Calculated properties

According to PET-OMat-S+D3(BJ) (machine-learned potential), Mo$_{2}$W$_{2}$S$_{3}$Se$_{5}$ [P3m1] ((0001) plane strained biaxially by +0.75%) has a volume of 19.1 Å³/atom. At the PBE+D3(BJ) level, Bi3Te2Se [P-3m1] shows a formation energy of -0.23 eV/atom. At the DFT-PBE level, MoNb$_{2}$ZrN$_{4}$ [Cm] shows a volume of 11.1 Å³/atom. At the DFT-PBE level, double perovskite NbScBa$_{2}$O$_{6}$ [Fm$\bar{3}$m] shows a volume of 14.2 Å³/atom. According to DFT-PBE, Ga$_{2}$SbB$_{3}$N$_{6}$ [P3m1] (at the lattice parameters of Ga$_{2}$AlB$_{3}$N$_{6}$) has a mean distance to the nearest neighbour of 1.663 Å and a mean distance from the Sb site to its 4 nearest neighbours of 2.111 Å. At the DFT-PBEsol level, Cu$_{5}$AgPt$_{2}$ [Cmmm] ((010) plane strained biaxially by -1.5%) shows a lattice constant a of 7.122 Å, a lattice constant b of 7.753 Å, a lattice constant c of 3.732 Å, a density of 13.15 g/cm³, a mean distance to the nearest neighbour of 2.570 Å and a shortest distance from Ag to its first shell of neighbours of 2.594 Å. According to RPBE, Pt$_{2}$Co$_{3}$Fe$_{5}$ [R$\bar{3}$m] has a magnetic moment of 2.09 μB/atom. Experiment gives KTaO3 (perovskite, Pm-3m) a formation enthalpy of -1408 kJ/mol (powder, calorimetry). At the DFT-PBE level, potassium metatantalate [Cmcm] shows a formation energy of -2.49 eV/atom.